First-principles data

[MACE-MPA-0 (machine-learned potential)] Au3Ta5 (P4/mmm) (remark: without LO-TO splitting): highest zone-center phonon frequency = 129 cm-1
[r²SCAN] Ga2U (P6/mmm) (remark: doubtful: the cell's symmetry or starting geometry may have kept it from a lower structure; without LO-TO splitting): highest zone-center phonon frequency = 164 cm-1
[PET-OMat-S (machine-learned potential)] AgMnSrP (P4/nmm) (remark: without LO-TO splitting): highest zone-center phonon frequency = 358 cm-1
[PBEsol] BaMg2Si2O7 (C2/c), +2% uniaxial strain along [100], other dimensions held (remark: without LO-TO splitting): highest zone-center phonon frequency = 1009 cm-1
[PET-OMat-S (machine-learned potential)] Au7Ge (Fm-3m) (remark: without LO-TO splitting): highest zone-center phonon frequency = 132 cm-1
[PBEsol] Pt3BaSi (P4/nmm) (remark: without LO-TO splitting): highest zone-center phonon frequency = 399 cm-1
[PBEsol] Ni2NbTi3 (P4/mmm) (remark: without LO-TO splitting): highest zone-center phonon frequency = 300 cm-1
[SevenNet-0 (machine-learned potential)] Al3Co2Mo (P4/mmm) (remark: doubtful: it relaxed to a cell whose proportions differ from the given one's by over 8%; without LO-TO splitting): highest zone-center phonon frequency = 368 cm-1
[PET-OMAD-S (machine-learned potential)] Tl2PBi (I-42d) (remark: without LO-TO splitting): highest zone-center phonon frequency = 266 cm-1
[PET-OMat-S (machine-learned potential)] Ni3Ir3Ge2Si2 (Cm) (remark: without LO-TO splitting): highest zone-center phonon frequency = 403 cm-1
[SevenNet-0 (machine-learned potential)] In2BaO4 (P2_1/m) (remark: without LO-TO splitting): highest zone-center phonon frequency = 484 cm-1
[PBEsol] CuZnGa2 (Cmcm) (remark: without LO-TO splitting): highest zone-center phonon frequency = 219 cm-1
[PET-MAD-S 1.6+D3(BJ) (machine-learned potential)] Cd2Be2Se3Te (C2) (remark: without LO-TO splitting): highest zone-center phonon frequency = 500 cm-1
[PET-OMat-S (machine-learned potential)] Al3Pt2Nb (P4/mmm) (remark: without LO-TO splitting): highest zone-center phonon frequency = 325 cm-1
[SevenNet-0 (machine-learned potential)] MnNi5Cu6 (Immm) (remark: without LO-TO splitting): highest zone-center phonon frequency = 257 cm-1
[SevenNet-0 (machine-learned potential)] Sc3Ga (Immm) (remark: without LO-TO splitting): highest zone-center phonon frequency = 198 cm-1
[PET-MAD-S 1.6 (machine-learned potential)] SrTa2V2O11 (Cm) (remark: without LO-TO splitting): highest zone-center phonon frequency = 999 cm-1
[PBEsol] NaSrCoH6 (F-43m) (remark: without LO-TO splitting): highest zone-center phonon frequency = 1854 cm-1
[PET-OMat-S (machine-learned potential)] NbK2Br4I2 (I4/mmm) (remark: without LO-TO splitting): highest zone-center phonon frequency = 225 cm-1
[MACE-MPA-0 (machine-learned potential)] MgAu8 (I4/mmm) (remark: without LO-TO splitting): highest zone-center phonon frequency = 208 cm-1
[HSE12s] WNiSb2 (P6_3/mmc) (remark: without LO-TO splitting): highest zone-center phonon frequency = 232 cm-1
[PBEsol] BiSrK (P4/nmm) (remark: without LO-TO splitting): highest zone-center phonon frequency = 131 cm-1
[PBEsol] cubic perovskite barium titanate (remark: without LO-TO splitting): highest zone-center phonon frequency = 467 cm-1; vs experiment: BaTiO3 (P4mm): highest zone-centre phonon = 515 cm⁻¹ (single crystal, Raman)
[MACE-MPA-0 (machine-learned potential)] Ta4Hf3N7 (C2/m) (remark: without LO-TO splitting): highest zone-center phonon frequency = 574 cm-1